Computed values

Y2MgSnO6 in P4/mmm | PBEsol | volumetric mass density: 5.750 g/cc | average nearest-neighbour interatomic distance: 2.070 angstrom | a: 3.894 angstrom | cell length c: 7.940 angstrom | Y-site bond length averaged over the 12 nearest neighbours: 2.783 angstrom
Ag2Cu3NiSn2 in Amm2, -1% biaxial strain in the (001) plane | PBEsol | mean density of states in a window of roughly ±0.2 eV centred on E_F: 0.384 states/eV per atom | direction-averaged in-plane stress σ_ip (positive for tension): -1.574 GPa
Au in Fm-3m | PBE | C44: 26.56 GPa; vs experiment: C44 42 GPa (fcc, 298 K)
HfMoN2 in P-6m2, fixed HfZrN2 cell | revPBE (remark: doubtful: the average over energy may be far from the value at the Fermi level itself, and can even change the other way) | mean density of states in a window of roughly ±0.2 eV centred on E_F: 0.735 states/eV per atom
CdZnO2 in R3m, at p = 4 GPa | PBEsol (remark: without LO-TO splitting) | top zone-centre optical mode: 567 1/cm
CuGaOSe in R3m, at p = 3 GPa | r2SCAN | mean density of states in a window of roughly ±0.2 eV centred on E_F: 0.352 states/eV per atom | mean Fermi speed: 3.149 10⁵ m/s
Zr3NbC4 in R-3m, (0001) in-plane biaxial strain of +2% | PBEsol | cell volume per atom: 12.6 Å^3/atom
Rb2Pd3Se4 in Fddd, (001) in-plane biaxial strain of +1.5% | PBEsol | ΔE vs. the undeformed cell: 2.159 meV atom⁻¹ | direction-averaged in-plane stress σ_ip (positive for tension): 0.894 GPa
PtNiGeSi in Pm, (001) in-plane biaxial strain of -1.2% | SCAN | mean density of states in a window of roughly ±0.2 eV centred on E_F: 0.357 states/eV per atom
KBiZr2O6 in Pmm2, +2.4% uniaxial strain along [010] | PBE (remark: doubtful) | m_e*: 1.33 m_e
Fe3Co2Ni in P2/m, +2% (100) biaxial strain, out-of-plane dimension fixed | LDA | net magnetization: 2.07 μ_B/atom
TiMoH in Cm | PBE | cell volume per atom: 11.5 Å^3/atom
V2WCN2 in Amm2, (001) in-plane biaxial strain of +1.5% | PET-OMat-S (machine-learned potential) | ΔE vs. the undeformed cell: 9.784 meV atom⁻¹ | direction-averaged in-plane stress σ_ip (positive for tension): 10.94 GPa
orthorhombic MgSiN2 in Pna21, +3% (010) biaxial strain, out-of-plane dimension fixed | PET-OMat-S (machine-learned potential) | ΔE vs. the undeformed cell: 22.24 meV atom⁻¹ | direction-averaged in-plane stress σ_ip (positive for tension): 10.39 GPa
BaMgF4 in P4/mmm | PBE+SOC | calculated E_g: 5.04 eV; vs experiment: BaMgF4 (Cmc21): optical gap 9.5 eV (absorption onset from transmission and excitation spectra)
BaPbNb2O6 in P4mm, +2% biaxial strain in the (001) plane | SCAN | mean density of states in a window of roughly ±0.2 eV centred on E_F: 0.298 states/eV per atom
Hf4NbN5 in I4/mmm, -1.2% biaxial strain in the (100) plane | PBE | cell length c: 22.38 angstrom | volumetric mass density: 12.85 g/cc | average nearest-neighbour interatomic distance: 2.222 angstrom | shortest bond length from N to its first coordination sphere: 2.175 angstrom | maximum first-shell N–neighbour separation r_max: 2.263 angstrom | strain along the (100) plane normal: 0.962 %
Sc2BiAlO6 in R3, shear strain of +4.5% between the [11-20] and [0001] directions | PBE | average nearest-neighbour interatomic distance: 2.015 angstrom | shortest bond length from Sc to its first coordination sphere: 2.050 angstrom | maximum first-shell Sc–neighbour separation r_max: 2.313 angstrom
InSe, 2D sheet | LDA | calculated E_g: 1.29 eV
Sn5MgO6 in P4mm | LDA | formation energy from the elements: -1.53 eV/atom
In3GaS4 in Cmmm | r2SCAN | cell volume per atom: 21.9 Å^3/atom
CdZnS2 in P-4m2 | PBEsol+D3(BJ) | energy relative to the R3m phase: -12.39 meV atom⁻¹
SnGe in R3m | PBE+D3(BJ) | cell volume per atom: 30.0 Å^3/atom
KBeMnF6 in P21/m | PBE+U | formation energy from the elements: -3.10 eV/atom
Ca2NiB6O12 in R-3 | r2SCAN | net magnetization: 0.10 μ_B/atom
TiSi2O6 in C2 | PBEsol | shortest bond length from Ti to its first coordination sphere: 1.802 angstrom | maximum first-shell Ti–neighbour separation r_max: 1.807 angstrom
spinel Mg2GeO4, (110) in-plane biaxial strain of -1% | PBEsol (remark: without LO-TO splitting) | top zone-centre optical mode: 758 1/cm; vs experiment: unstrained Mg2GeO4 (Fd-3m): highest zone-centre phonon 777 cm⁻¹ (powder, Raman)
Ge4SSe2Te in Cm | PBEsol | Ge-site bond length averaged over the 6 nearest neighbours: 2.830 angstrom
Fe2Ir2O7 in Fd-3m | PBE+U | net magnetization: 0.73 μ_B/atom
LaYScAlO6 in R3, +2.4% (10-10) biaxial strain, out-of-plane dimension fixed | r2SCAN | calculated E_g: 5.00 eV
MnCrO4, sheet | PBEsol (remark: doubtful) | net magnetization: 0.83 μ_B/atom
Zn2Sc3AlO8 in R-3m, +2% biaxial strain in the (0001) plane | PBEsol | a: 6.223 angstrom | cell length c: 14.44 angstrom | volumetric mass density: 4.329 g/cc | average nearest-neighbour interatomic distance: 1.996 angstrom | shortest bond length from Al to its first coordination sphere: 1.979 angstrom | maximum first-shell Al–neighbour separation r_max: 1.979 angstrom